Crystal	Space group	Case	Method	Remark	Volume per atom [Å3/atom]	observed
Nb2W3Al	R-3m	-	r2SCAN+SOC	-	16.9	-
CdCl3	C2	-	GGA-PBEsol	-	32.2	-
wurtzite AlN	-	-	PET-OMat-S (machine-learned potential)	-	10.6	volume = 10.43 Å³/atom (diffraction)
CaB2C2	Pnnm	-	DFT-LDA	-	10.5	-
Ge4SSeTe2	R3m	pressurized to 3 GPa	r²SCAN	-	23.2	-
Cu2InAlS4	I-42m	[001] axis strained uniaxially by -1.5%	GGA-PBEsol	-	19.2	-
CuAl2-type FeGe2	-	[001] axis strained uniaxially by -1.6%	DFT-LDA	-	13.3	-
CsRbMg2Bi2	P4mm	-	HSE	-	37.6	-
RbNa2P	Pmmn	-	AM05	-	30.0	-
Ti4BO	P2/m	-	r²SCAN	-	13.1	-
Co2Fe3	C2/m	under biaxial strain of -1.2% in the (001) plane	r²SCAN	-	11.2	-
Pb3SnSe4	C2/m	-	GAM	-	32.0	-
Sr3Ca5As4	C2	-	r²SCAN	-	29.4	-
wurtzite GaN	P63mc	[1-100] axis strained uniaxially by +2.4%	GGA-PBEsol	-	11.5	unstrained GaN (P63mc): volume = 11.52 Å³/atom (diffraction)
Bi2Sb2SSeTe4	Cm	-	rVV10	-	32.4	-
RbO2F2	C2/m	-	AM05	doubtful: it relaxed to a cell whose proportions differ from the given one's by over 8%	22.2	-
Ca2Mg3Ga	R-3m	-	GGA-PBEsol	-	25.2	-
RuO2	P42/mnm	+0.5% uniaxial strain along [100]	AM05	-	10.3	unstrained RuO2 (P42/mnm): volume = 10.45 Å³/atom (diffraction)
Rb2Ag2TiSe4	C222	-	r2SCAN+rVV10	-	28.3	-
MgIn2TiO6	R3	-	GGA-PBEsol	-	11.4	-
MnAl	Pm-3m	under biaxial strain of +1% in the (111) plane	HSE	-	15.2	-
CsRb2I3	P-3m1	-	PET-OMAD-S (machine-learned potential)	-	50.7	-
BaCaO2	P63/mmc	-	r²SCAN	-	16.9	-
Ta5Ru3	Cmmm	-	SCAN	-	15.8	-
YScAs2	R-3m	-	DFT-LDA	-	21.1	-
Ta2Ru3Al	Cmmm	-	SevenNet-l3i5 (machine-learned potential)	doubtful: it relaxed to a cell whose proportions differ from the given one's by over 8%	15.3	-
W2TiSiC4	P3m1	under biaxial strain of +2% in the (0001) plane	BEEF-vdW	-	12.7	-
RhTeS2	C2/m	under biaxial strain of +0.8% in the (001) plane	N12	-	20.7	-
SiCl4	I-42m	-	rev-vdW-DF2	-	28.2	-
Sr3ZnAl3Si2	P-62m	-	r²SCAN	-	23.2	-
MgCd3Se3S	R3m	-	r²SCAN	-	27.3	-
Rb2ZnBr4	I4/mmm	-	DFT-LDA	-	30.4	Rb2ZnBr4 (Pna21): volume = 35.64 Å³/atom (diffraction)